DFT results

With DFT-PBEsol, we obtain for tetragonal PdAuIn (space group I4mm, #107) (-0.75% uniaxial deformation along [001]) a volume of 17 Å³/atom. Calculations on Cd5S4Te (space group I-4) with DFT-HSE06 yield a volume of 27 Å³/atom. Calculations on tetragonal CsKH$_2$Cl$_4$ (space group I422, #97) with TPSSh yield a volume of 29 Å³/atom. With optPBE-vdW, we obtain for orthorhombic Ta$_6$CN$_5$ (space group Amm2, #38) a volume of 12 Å³/atom. Calculations on tetragonal ZrRhAl$_5$ (space group P4/mmm, #123) with vdW-DF3-opt2 yield a volume of 17 Å³/atom. With MACE-MPA-0 (machine-learned potential), we obtain for YFe2GeP (space group I4mm) (+2.4% uniaxial strain along [110]) a volume of 15 Å³/atom. With DFT-PBEsol, we obtain for hexagonal AuCu$_6$In (space group P$\bar{6}$m2, #187) a volume of 13 Å³/atom. With MACE-MPA-0 (machine-learned potential), we obtain for tetragonal Zr$_2$Ir$_3$CuSi$_4$ (space group P$\bar{4}$m2, #115) a volume of 16 Å³/atom. With SevenNet-l3i5 (machine-learned potential), we obtain for trigonal Hf$_3$Ta$_2$WN$_6$ (space group P3m1, #156) a volume of 11 Å³/atom. With MACE-MPA-0 (machine-learned potential), we obtain for V5Al4 (space group I4/mmm) a volume of 14 Å³/atom. Calculations on monoclinic MgHf$_2$N (space group C2/m, #12) with DFT-r2SCAN yield a volume of 17 Å³/atom. Calculations on tetragonal CsRb$_2$RhO$_4$ (space group I$\bar{4}$m2, #119) with DFT-PBEsol yield a volume of 20 Å³/atom. With PET-OMat-S+D3(BJ) (machine-learned potential), we obtain for monoclinic Tl$_2$TeS$_4$ (space group C2/m, #12) a volume of 26 Å³/atom. With DFT-r2SCAN, we obtain for trigonal AuCuBr$_6$ (space group P$\bar{3}$, #147) a volume of 27 Å³/atom. With DFT-r2SCAN, we obtain for tetragonal CaAg$_2$GeS$_4$ (space group I$\bar{4}$2m, #121) a volume of 22 Å³/atom. Calculations on triclinic Rh$_4$Cu$_6$NiRu (space group P$\bar{1}$, #2) with PET-OMat-S (machine-learned potential) yield a volume of 13 Å³/atom. Calculations on tetragonal BaLa$_5$O$_8$ (space group I$\bar{4}$, #82) with r²SCAN+D4 yield a volume of 16 Å³/atom. With PET-OMat-S+D3(BJ) (machine-learned potential), we obtain for orthorhombic ordered Rb$_{0.8}$K$_{0.2}$I (space group Immm, #71) a volume of 48 Å³/atom. With DFT-PBEsol, we obtain for tetragonal Ga$_4$Bi$_2$SeS (space group I$\bar{4}$m2, #119) a volume of 22 Å³/atom. With Stillinger-Weber (force field), we obtain for tetragonal ordered ZnSe$_{0.2}$Te$_{0.8}$ (space group I$\bar{4}$m2, #119) a volume of 27 Å³/atom. Calculations on tetragonal WMo$_4$Si$_3$ (space group I4/mcm, #140) with PET-MAD-S 1.6 (machine-learned potential) yield a volume of 14 Å³/atom. Calculations on MnCo2Ni (space group P4/mmm) with DFT-r2SCAN (remark: doubtful: it relaxed to a cell whose proportions differ from the given one's by over 8%) yield a volume of 12 Å³/atom. Calculations on hexagonal YPd$_2$Tl$_3$ (space group P6/mmm, #191) with DFT-PBEsol yield a volume of 22 Å³/atom. With DFT-r2SCAN, we obtain for tetragonal ordered Ga$_{0.6}$Al$_{0.4}$As (space group I$\bar{4}$m2, #119) (+3% uniaxial deformation along [100]) a volume of 23 Å³/atom. Experimentally, RbAuS2O8 (P-1) has a volume of 14.54 Å³/atom (diffraction). Calculations on triclinic RbAuS$_2$O$_8$ (space group P$\bar{1}$, #2) with DFT-HSE06 yield a volume of 16 Å³/atom. Calculations on monoclinic ordered In$_{0.875}$Al$_{0.125}$N (space group Cm, #8) (under an applied pressure of 8 GPa) with DFT-PBEsol yield a volume of 14 Å³/atom. With HSEsol, we obtain for tetragonal Nb$_5$Co$_2$ (space group I4/mmm, #139) a volume of 15 Å³/atom. In experiments on unstrained NpSn3 (Pm-3m), the volume is 24.77 Å³/atom (diffraction). With DFT-r2SCAN, we obtain for tetragonal NpSn$_3$ (space group P4/mmm, #123) ((100) in-plane biaxial strain of +1%) a volume of 26 Å³/atom. Calculations on rhombohedral CuPd$_5$ (space group R32, #155) with DFT-r2SCAN yield a volume of 15 Å³/atom. With DFT-PBEsol, we obtain for tetragonal Nb$_2$MnFeIr$_2$Al$_2$ (space group P$\bar{4}$m2, #115) ((001) in-plane biaxial strain of +0.75%) a volume of 14 Å³/atom. With PBE+U, we obtain for orthorhombic Eu$_2$Ni$_5$Zn$_5$ (space group Pmmm, #47) a volume of 16 Å³/atom. With DFT-PBEsol, we obtain for CdGa3 (space group Cmmm) (+1% uniaxial strain along [010]) (remark: doubtful: it relaxed to a cell whose proportions differ from the given one's by over 8%) a volume of 19 Å³/atom.